Yb3Ga4Ge6 (C2/m): theory against experiment

Volume. In the lab it is 21.07 Å³/atom (diffraction). Calculations give 20.74 Å³/atom with DFT-r2SCAN.